Crystal, Space group, System, Theory, Result, experimental value
perovskite RbMnF3, Pm-3m, -, PBE0, computed band gap 6.24 eV, -
1T-ZrS2, P-3m1, -, r2SCAN+D4, formation energy -1.80 eV per atom, formation enthalpy = -135.3 kcal/mol (298 K)
pyrite-type SiAs2, Pa-3, -, HSE06, lattice constant a 6.025 Å, a = 6.023 Å (diffraction)
AgIO3, Pca21, -, r2SCAN+rVV10, computed least direct gap 2.70 eV, band gap = 3.4 eV (approximate value)
Au-Hf-Al compound Au2HfAl, Fm-3m, -, r2SCAN, cohesive energy 4.73 eV per atom, -
lanthanum telluride La3Te4, I-43d, -, r2SCAN+rVV10, longitudinal speed of sound 3.65 km/s; transverse speed of sound 1.92 km/s; Debye temperature 201 K, "Debye temperature = 205 K (calorimetric, low-temperature heat capacity)"
rock-salt SmTe, Fm-3m, 4f electrons treated as valence, PBEsol+U, isotropic shear modulus 24.5 GPa; isotropic Young's modulus 60.1 GPa; isotropic Poisson's ratio 0.226; elastic constant C11 97.7 GPa; elastic constant C12 6.0 GPa; elastic constant C13 6.0 GPa, -
cubic La2O3, Ia-3, -, HSEsol, volume 17.9 Å³ per atom, volume = 18.62 Å³/atom (diffraction)